Calculated properties

In the lab, GaN (P63mc) shows a volume of 11.52 Å³/atom (diffraction). SevenNet-0 (machine-learned potential) predicts that wurtzite gallium(III) nitride (P63mc) has a V/N of 12 Å3/atom.
DFT (r2SCAN) predicts that a neutral K vacancy in perovskite potassium magnesium trifluoride (Pm-3m) (40-atom supercell) has a net spin magnetic moment per cell of 0.987 Bohr magnetons and a largest on-site spin moment of 0.041 Bohr magnetons.
DFT (PBEsol) predicts that RhCo (P-6m2) has a net spin moment of 1.2 Bohr magnetons per atom.
DFT (r2SCAN) predicts that a neutral Ga vacancy in Au2InGa2 (P63/mmc) (30-atom supercell) has a DOS within ~0.4 eV of EF of 0.330 states/eV per atom.